Computed values

When brannerite-type V2ZnO6 is calculated with r2SCAN+rVV10, the lowest optic-mode frequency ω_opt,min is 78 cm^-1 and the top of the phonon spectrum at Γ with the LO–TO correction applied is 976 cm^-1.
When cotunnite-type PbBr2 (space group Pnma) is calculated with r2SCAN+rVV10, the lowest optic-mode frequency ω_opt,min is 21 cm^-1, the top of the phonon spectrum at Γ with the LO–TO correction applied is 151 cm^-1, the combined spectral width of the hyperbolic regions is 76 cm^-1 and the lowest polar phonon frequency is 21 cm^-1.
We ran r²SCAN on Ti3SiC2 (space group P63/mmc) and found that its lowest optic-mode frequency ω_opt,min is 92 cm^-1, its frequency of the highest optical mode at q = 0 neglecting LO–TO splitting is 684 cm^-1 and its r.m.s. frequency √⟨ω²⟩ of the vibrational modes is 408 cm^-1. As measured, it has a highest zone-centre phonon of 673 cm⁻¹ (Raman).
We ran r2SCAN+D4 on WMoO6 (space group Pm) and found that its lowest optic-mode frequency ω_opt,min is 85 cm^-1, its top of the phonon spectrum at Γ with the LO–TO correction applied is 1071 cm^-1 and its combined spectral width of the hyperbolic regions is 713 cm^-1.
We ran r2SCAN+rVV10 on ZrCl4 (space group Cmmm) and found that its lowest optic-mode frequency ω_opt,min is 17 cm^-1 and its top of the phonon spectrum at Γ with the LO–TO correction applied is 433 cm^-1.
We ran r2SCAN+D4 on BN (space group Cmme) and found that its lowest optic-mode frequency ω_opt,min is 124 cm^-1, its top of the phonon spectrum at Γ with the LO–TO correction applied is 1653 cm^-1 and its combined spectral width of the hyperbolic regions is 435 cm^-1.
When HfCuTlSe3 (space group Cmcm) is calculated with r2SCAN+rVV10, the lowest optic-mode frequency ω_opt,min is 32 cm^-1 and the top of the phonon spectrum at Γ with the LO–TO correction applied is 223 cm^-1.
We ran r2SCAN+D4 on WO2Cl2 (space group Fmm2) and found that its lowest optic-mode frequency ω_opt,min is 121 cm^-1, its top of the phonon spectrum at Γ with the LO–TO correction applied is 929 cm^-1, its combined spectral width of the hyperbolic regions is 345 cm^-1 and its lowest polar phonon frequency is 121 cm^-1.
When Ra2SrBr6 (space group P-62m) is calculated with r2SCAN+rVV10, the lowest optic-mode frequency ω_opt,min is 46 cm^-1 and the highest vibrational frequency is 160 cm^-1.
When BaCs4I6 (space group I4/mmm) is calculated with r2SCAN+rVV10, the lowest optic-mode frequency ω_opt,min is 26 cm^-1 and the highest vibrational frequency is 102 cm^-1.
We ran r2SCAN+rVV10 on TaWO7Cl (space group P-1) and found that its lowest optic-mode frequency ω_opt,min is 46 cm^-1, its top of the phonon spectrum at Γ with the LO–TO correction applied is 996 cm^-1, its combined spectral width of the hyperbolic regions is 752 cm^-1 and its lowest polar phonon frequency is 64 cm^-1.
We ran r²SCAN on NbNaO3 (space group Pnma) and found that its lowest optic-mode frequency ω_opt,min is -72 cm^-1.